crystal, space group, case, functional, GGA-PBEsol bandgap E_g [eV], expt.
Al5C3N, P63mc, compare: mixture, PBEsol, 0.74, "Al5C3N (alloy, P63/mmc): band gap 2.2 eV"
CGaMo2 MAX phase, -, compare: mixture, PBEsol, 0.00, "band gap 0 eV (a metal, no gap)"
AlC2LiO6, R-3, compare: mixture, PBEsol, 4.70, -
demicheleite-(Cl) (BiClS), -, compare: mixture, PBEsol, 1.74, band gap 1.89 eV (SbSI type)
B2C2Y, P4/mbm, compare: mixture, PBEsol, 0.00, "band gap 0 eV (a metal, no gap)"
Al3BNb5, P63/mcm, compare: mixture, PBEsol, 0.00, -